First-principles data

formula & symmetry & functional & cell volume per atom [Å^3/atom] & experiment \\
\hline
L12-ordered CrPt$_3$ & - & PBE+D3 & 14.5 & volume 14.52 Å³/atom (diffraction) \\
orthorhombic CaCl$_2$ & Pnnm, orthorhombic & PET-MAD (a learned potential that was trained on r2SCAN), at its own relaxed structure and not DFT's & 28.1 & volume 28.09 Å³/atom (diffraction) \\
hexagonal CRe$_2$ & P6$_3$/mmc, hexagonal & revTPSS & 11.4 & - \\
tetragonal O$_4$PTb & I4$_1$/amd, tetragonal & PBEsol & 12.0 & volume 12.13 Å³/atom (diffraction) \\